Calculated properties

Crystal	Space group	System	Theory	Result	observed
GeSi10C5	P3m1	-	DFT (r2SCAN)	N(E) within ~0.4 eV of E_F 0.167 states/eV per atom	-
CdSn5Te6	C2/m	-	DFT (r2SCAN)	cell volume per atom 31.6 Å³/atom	-
Ba2CuO3	Immm	+3.6% biaxial strain in the (001) plane, other dimensions held	PET-OMat-S (machine-learned potential)	E_strained − E_unstrained 22.34 meV per atom; mean in-plane normal stress in the tension-positive convention 5.097 GPa	-
ordered SnSe0.5Te0.5	Cm	-	rev-vdW-DF2	calculated bandgap 0.29 eV	-
Al2Se3	I41md	-	DFT (r2SCAN)	cell volume per atom 27.8 Å³/atom	Al2Se3 (Cc): volume 24.63 Å³/atom (diffraction)
ordered Cu2Cd0.5Hg0.5SnTe4	Amm2	-	SOGGA	E_form -0.11 eV/atom	-
Ba2InO3F	P4/nmm	-	SevenNet-l3i5 (machine-learned potential)	cell volume per atom 18.1 Å³/atom	-
OsZr2Si2	C2/m	-	DFT-PBEsol	cell volume per atom 16.7 Å³/atom	-
AuRuF6	R-3m	-	MGGAC	largest local magnetic moment (spin contribution) 2.254 Bohr magnetons	-
TaScO4	P1	-	MACE-MPA-0+D3(BJ) (machine-learned potential)	transverse acoustic velocity v_T in polycrystalline form 3.350 km/s; Debye temperature Θ_D from the average sound velocity 489.6 K	-
SnTeS4	P2/m	-	GW (G0W0 from r²SCAN)	calculated minimum direct energy gap 1.810 eV	-
W4Te7S	Pm	+1.5% biaxial strain in the (001) plane	TM	calculated bandgap 0.00 eV	-
Zn2Au2Sc3Ge2	Cm	-	hybrid DFT (HSE06)	N(E) within ~0.2 eV of E_F 0.399 states/eV per atom	-
BiTlCs2Cl6	Fm-3m	-	revM06	cell volume per atom 37.4 Å³/atom	-
Sn2VS6	C2/m	-	DFT (LDA)	calculated bandgap 0.00 eV	-
OsRhPtNi	Pmmm	+1.2% biaxial strain in the (010) plane	MACE-MPA-0 (machine-learned potential)	cell volume per atom 14.0 Å³/atom	-
C7H5BrSe2	P21	-	rVV10	cell volume per atom 14.0 Å³/atom	-
C5H4N2O3S2	P-1	at p = 2 GPa	HSE06+D3	cell volume per atom 10.1 Å³/atom	C5H4N2O3S2 (P-1) at ambient pressure: volume 11.38 Å³/atom (293 K, diffraction)
AlAg6Y2	C2/m	-	DFT-PBEsol	calculated bandgap 0.00 eV	-
VTaO4	Pmn21	keeping the TaNbO4 lattice	SCAN	magnetic moment 0.33 Bohr magnetons per atom	-
Ni2HfY	P4/mmm	keeping the YHfIr2 lattice	PBEsol+DMFT	calculated bandgap 0.00 eV	-
NiVLu2O6	R-3	-	DFT (r2SCAN)	density 8.426 g/cm^3; average distance from each atom to its closest neighbor 1.982 Å; cell parameter a 5.421 Å; unit-cell edge length c 12.90 Å; mean distance d_avg of the 3 nearest atoms from the Lu site 2.171 Å	-
ZrSnSe2Te2	P-3m1	-3% biaxial strain in the (0001) plane	r²SCAN+rVV10	N(E) within ~0.2 eV of E_F 0.304 states/eV per atom	-
NiCoTi2Si2	R3m	(0001)-plane biaxial strain: +3%	DFT (r2SCAN)	cell volume per atom 14.9 Å³/atom	-